Computed values

Compound; Symmetry; System; Method; Remark; Result; experiment
hexagonal Ba2Ag2CS; P-6m2; -; PET-OMAD-S (machine-learned potential); without LO-TO splitting; highest zone-center phonon frequency 238 cm-1; -
trigonal YInGa2O6; P-3m1; +3% biaxial strain in the (0001) plane; PET-OMAD-S (machine-learned potential); -; volume 12.2 Å³/atom; -
CoMnO3; R-3; +1.6% biaxial strain in the (0001) plane; PBEsol; not the ground state; "density of states within about 0.2 eV of the Fermi level 0.796 states/eV per atom; spin polarisation near the Fermi level -56.84 %; largest spin moment on one atom 2.779 μB; mean in-plane stress, positive in tension 4.911 GPa"; -
orthorhombic FeB; Pnma; -; PBEsol; -; net magnetic moment 0.55 μB/atom; saturation moment per atom = 0.56 μB (FeB type, bulk magnetic measurements)
monoclinic GeSn2N4; P2_1/m; +2% uniaxial strain along [001], other dimensions held; HSE06@PBE; -; calculated band gap 1.63 eV; -
rhombohedral CdMnTi2O6; R3; -; PBE; -; "lattice constant a 5.225 Å; lattice constant c 14.62 Å; density 5.176 g/cm³; mean distance to the nearest neighbour 1.946 Å; shortest distance from Mn to its first shell of neighbours 2.103 Å; longest distance from Mn to its first shell of neighbours 2.290 Å"; -
orthorhombic SrCdAsI; Pmm2; -; PBEsol0; -; calculated smallest direct gap 2.591 eV; -
tetragonal ScAgZr2O6; I-42m; -; PBE; -; calculated band gap 2.01 eV; -
GeSe; -; atomically thin sheet, on the lattice of GeTe; LDA; -; ionization energy 5.51 eV; -
trigonal CdMgSSe; P3m1; -; PET-OMat-S+D3(BJ) (machine-learned potential); -; lowest optical phonon at the zone centre (negative if imaginary) 46.51 cm⁻¹; -
tetragonal Pb2CdSn2Te5; P4mm; -; SCAN; doubtful: it includes the strain energy of another functional's geometry; formation energy -0.14 eV/atom; -
monoclinic Nb6C5; -; -1.2% biaxial strain in the (001) plane; PBEsol; -; volume 11.7 Å³/atom; unstrained Nb6C5 (C2/m): volume = 12.00 Å³/atom (diffraction)
cubic V2C; Fd-3m; -; PBEsol; -; density of states within about 0.4 eV of the Fermi level 0.930 states/eV per atom; -
tetragonal GeO; P4/nmm; -; rev-vdW-DF2; doubtful: the cell is unstable against strain in DFT; "elastic constant C11 108.5 GPa; elastic constant C12 122.6 GPa; elastic constant C13 10.40 GPa; elastic constant C33 44.33 GPa; elastic constant C44 26.49 GPa"; -
AgInS2; Aem2; -; PET-OMAD-S (machine-learned potential); -; formation energy -0.39 eV/atom; -
brookite TiO2; Pbca; +2.4% biaxial strain in the (001) plane, other dimensions held; GFN1-xTB (tight binding); -; "energy relative to the unstrained cell 11.06 meV/atom; mean in-plane stress, positive in tension 7.297 GPa"; -
rhombohedral Ca3YFeO6; R-3c; -; PBE+U; -; "lattice constant a 9.429 Å; lattice constant c 11.20 Å"; -
ZrTiGe2; Pmma; +1% biaxial strain in the (001) plane; PBE; -; volume 17.9 Å³/atom; -
rhombohedral Ge4SnSiN8; R3m; -; PW91; -; hole mass (harmonic mean over directions) 0.725 m_e; -
Mg3Zn3W2N8; Pm; -; PBEsol; -; volume 12.5 Å³/atom; -
orthorhombic NaIO2Cl2; Cmcm; -; LDA; doubtful; hole mass (harmonic mean over directions) 2.522 m_e; -
CuAu-I ordered InGaAs2; P-4m2; -; r2SCAN; without LO-TO splitting; highest zone-center phonon frequency 254 cm-1; -
chalcopyrite MgSnAs2; -; -; vdW-DF; -; volume 30.3 Å³/atom; -
monoclinic In2GaBN4; Pm; -; LDA; -; calculated band gap 0.75 eV; -